crystal & symmetry & system & functional & remark & calculated bandgap energy [eV] & experiment \\
\hline
TiMo & R$\bar{3}$m, No. 166 & P = 1.5 GPa & PBE & - & 0.0 & - \\
HfPbGeSiO8 & P-1 & - & HSE06@PBE & - & 2.9 & - \\
RuMoN$_2$ & P$\bar{3}$m1, No. 164 & - & r2SCAN & - & 0.0 & - \\
HfRhGe & P$\bar{6}$2m, No. 189 & P = 4 GPa & r2SCAN & - & 0.0 & - \\
CaSn$_3$Se$_2$S$_2$ & P4/mmm, No. 123 & - & PBEsol & - & 0.0 & - \\
barium iron tantalate & P4/mmm, No. 123 & - & LDA+U & not the ground state & 0.0 & - \\
cubic gallium(III) antimonide & - & uniaxial strain ∥ [111]: +1% & LDA & - & 0.0 & unstrained GaSb (zinc blende, F-43m): band gap = 0.72 eV (300 K, optical absorption) \\
ScGe2SbTe5 & P3m1 & - & HSE06 & - & 0.6 & - \\